Computed values

crystal; space group; system; functional; remark; result; measured
hexagonal La2O3; P-3m1; -; PBE; doubtful: it includes the strain energy of another functional's geometry; E_f -3.38 eV atom⁻¹; formation enthalpy -1792 kJ/mol (powder, 298.15 K, assessed combustion and solution calorimetry)
B3N2As; Imm2; -; r2SCAN; -; mean atomic volume 8.2 Å³/atom; -
Ni2Cu3; C2/m; -3% biaxial strain in the (001) plane; PBEsol; doubtful: the average over energy may be far from the value at the Fermi level itself, and can even change the other way; N(E) within ~0.2 eV of EF 0.757 states/eV per atom; -
Sc4GeTe7; P-3m1; -; LDA; -; E_f -1.05 eV atom⁻¹; -
Ru11Pt; Pmm2; -; GFN1-xTB (tight binding); -; mean atomic volume 14.4 Å³/atom; -
ErZnPb; F-43m; +1.5% biaxial strain parallel to (001); PBEsol; not the ground state; "N(E) within ~0.2 eV of EF 2.372 states/eV per atom; avg. Fermi velocity vF 0.805 10⁵ m/s; spin polarization near the Fermi level -88.91 %; largest local magnetic moment (spin contribution) 2.345 μB; strain energy per atom 2.996 meV per atom; average in-plane stress (σxx + σyy)/2 (tensile > 0) 1.375 GPa"; -
W2SnReS8; P3m1; -; rVV10; -; "theoretical density 6.514 g/cm^3; average nearest-neighbour interatomic distance 2.482 Å; unit cell dimension a 3.346 Å; c-axis length 24.43 Å; mean Sn-site bond distance (CN = 6) 2.562 Å"; -
BiSbGa2Te6; -; sheet, +6% biaxial strain in its plane; PBE; doubtful; harmonic average of the effective mass of holes over crystal directions 0.527 mₑ; -